| crystal | space group | case | method | remark | result | measured |
|---|---|---|---|---|---|---|
| Mg$_{3}$ZnLa$_{4}$Sn$_{4}$ | C2/m, No. 12 | - | DFT (PBEsol) | doubtful: it relaxed to a cell whose proportions differ from the given one's by over 8% | energy of formation -0.61 eV/atom | - |
| Sr$_{2}$Ca$_{2}$SiGe$_{3}$N$_{4}$ | Pm, No. 6 | - | HSE06 hybrid DFT | doubtful: it includes the strain energy of another functional's geometry | energy of formation -0.59 eV/atom | - |
| PtNi2CuAl4 | Pmmm | neutral Al-on-Cu antisite, 32-atom cell | AM05 | - | density of states within about 0.4 eV of the Fermi level 0.293 states/eV per atom | - |
| GdCuO3 | Pnma | (100) surface, 6.2 Å film | HISS | - | calculated band gap 2.08 eV | - |
| KSrBr$_{3}$ | Cmcm, No. 63 | - | HSE06 hybrid DFT | - | calculated widest gap near the Fermi level 5.502 eV; calculated gap between filled and empty levels 5.502 eV | - |
| CaPt$_{2}$Ga$_{2}$ | P4/nmm, No. 129 | (100) surface, 8.2 Å thick layer | DFT (PBEsol) | - | work function 3.88 eV | - |
| Pt$_{2}$Ge | P31m, No. 157 | Pb substitutional on Pt ($\mathrm{Pb_{Pt}}$) (11-fold site), 1/18 substitution | DFT (PBEsol) | - | substitution energy 1.39 eV | - |
| CsRbO | R3m, No. 160 | (11-20) surface, 8.2 Å thick layer | HSE06 hybrid DFT | - | ionization energy 2.50 eV | - |
| Hf3Ru4Al | R-3m | neutral Ru vacancy (14-fold site), 32-atom cell, from the pure elements | HSE06 hybrid DFT | doubtful: it includes the strain energy of another functional's geometry | defect formation energy 3.29 eV | - |
| CdHgZn$_{3}$Se$_{5}$ | Imm2, No. 44 | (100) surface, 6.2 Å thick layer | r2SCAN meta-GGA | - | calculated band gap 1.60 eV | - |
| TaW3 | Immm | (010) surface, 9.0 Å film | HISS+SOC | doubtful: it includes the strain energy of another functional's geometry | surface energy 3.82 J/m2 | - |
| In$_{2}$Al$_{3}$As$_{5}$ | Cm, No. 8 | (010) surface, 8.3 Å thick layer | PET-MAD-S 1.6 (machine-learned potential) | - | surface energy 0.70 J/m2 | - |
| HfRhSn | P-62c | neutral Sn-on-Rh antisite (9-fold site), 36-atom cell | AM05 | - | density of states within about 0.4 eV of the Fermi level 0.493 states/eV per atom | - |
| HfZr$_{5}$FeAs$_{2}$ | Amm2, No. 38 | - | PET-OMat-S (machine-learned potential) | - | shear modulus (Hill average) 59.67 GPa; Young's modulus (Hill average) 153.4 GPa; highest zone-centre vibration of the computed cell 230.0 cm⁻¹; energy of mixing from Zr6FeAs2 and Hf6FeAs2 in the P-62m structure 13.81 meV/atom; Poisson's ratio (Hill average) 0.285; longitudinal speed of sound in a polycrystal 4.977 km/s | - |
| defect chalcopyrite CdAl$_{2}$S$_{4}$ | I-4, No. 82 | Zn substitutional on Al ($\mathrm{Zn_{Al}}$) (site 2 of 2), 1/10 substitution | DFT (PBEsol) | - | substitution energy 2.60 eV | - |
| Hf$_{2}$Co$_{2}$Au | P4/mbm, No. 127 | - | DFT (PBEsol) | - | density of states within about 0.2 eV of the Fermi level 0.928 states/eV per atom | - |
| W$_{3}$MoSe$_{5}$Te$_{3}$ | P1, No. 1 | S substitutional on Te ($\mathrm{S_{Te}}$) (next to 3 W), 1/12 substitution | HSE03+SOC | - | calculated widest gap near the Fermi level 1.091 eV; calculated gap between filled and empty levels 1.091 eV | - |
| Al$_{3}$PAs$_{2}$ | Imm2, No. 44 | - | r2SCAN meta-GGA | - | energy of formation -0.67 eV/atom | - |
| MgZn$_{3}$Si$_{2}$O$_{8}$ | Imm2, No. 44 | Li substitutional on Mg ($\mathrm{Li_{Mg}}$), 1/4 substitution | MACE-MPA-0 (machine-learned potential) | - | substitution energy 1.24 eV | - |
| YCo$_{2}$Si$_{2}$ | I4/mmm, No. 139 | Fe substitutional on Co ($\mathrm{Fe_{Co}}$), with 25% iron | r2SCAN meta-GGA | - | lattice constant a 3.880 Å; lattice constant c 9.635 Å; mean distance from the doped site to its 4 nearest neighbours 2.238 Å; change in volume per atom 0.482 % | - |
| Co$_{5}$Si | P4/mmm, No. 123 | (110) surface, 7.3 Å thick layer | HISS | doubtful: the cells may be in different spin or electronic states, so their differences needn't come from the stated change | density of states within about 0.2 eV of the Fermi level 0.173 states/eV per atom; spin polarisation near the Fermi level 44.48 %; largest spin moment on one atom 2.317 μB | - |
| TaSn3S6Se2 | Pm | sheet, 1 layer | r²SCAN-L | doubtful: it includes the strain energy of another functional's geometry | energy of formation -0.59 eV/atom | - |
| GaTaO$_{4}$ | Pnc2, No. 30 | neutral native O interstitial ($\mathrm{O_{i}}$), 24 atoms per supercell | AM05 | - | calculated widest gap near the Fermi level 3.505 eV; calculated gap between filled and empty levels 3.505 eV | undoped GaTaO4 (P2/c): band gap = 4.61 eV (powder, diffuse reflectance) |
| RuCu$_{5}$ | C2/m, No. 12 | - | r2SCAN meta-GGA | - | lattice constant a 8.557 Å; lattice constant b 2.501 Å; lattice constant c 7.390 Å; density 9.742 g/cm³; mean distance to the nearest neighbour 2.501 Å; β of the conventional cell 115.5 ° | - |
| HfTi$_{2}$AlN | Cmcm, No. 63 | neutral Hf vacancy ($\mathrm{V_{Hf}}$), supercell size: 30 atoms, reference: pure elements | r²SCAN+SOC | doubtful: it includes the strain energy of another functional's geometry | defect formation energy 3.90 eV | - |
| Ge$_{2}$SbS$_{3}$ | P-1, No. 2 | - | r²SCAN+rVV10 | - | lattice constant a 3.559 Å; lattice constant b 7.518 Å; lattice constant c 10.54 Å | - |
| Sc$_{6}$ReO$_{12}$ | R-3, No. 148 | (10-11) surface, 11.7 Å thick layer | DFT (PBEsol) | - | surface energy 1.36 J/m2 | - |
| Mg$_{2}$Rh$_{6}$C | Fm-3m, No. 225 | (111) surface, 18.1 Å thick layer | HSE06 hybrid DFT | - | calculated band gap 0.00 eV | - |
| Ag$_{6}$TeO$_{6}$ | R-3, No. 148 | - | DFT (PBEsol) | - | energy of formation -0.37 eV/atom | - |
| Zr$_{5}$Ge$_{3}$O | P-31m, No. 162 | - | DFT-LDA | - | density of states within about 0.4 eV of the Fermi level 0.448 states/eV per atom | - |
| UIrSi$_{3}$ | I4mm, No. 107 | - | PBEsol+SOC | doubtful | net moment 0.31 μB/atom | saturation moment per atom = 0.132 μB (single crystal, in a saturating field, along c, 2 K, magnetisation) |
| PdNi$_{5}$Se$_{8}$ | I-4m2, No. 119 | neutral Se on the Ni site ($\mathrm{Se_{Ni}}$) (4-fold site), 28 atoms per supercell | HSE06 hybrid DFT | - | density of states within about 0.4 eV of the Fermi level 0.390 states/eV per atom | - |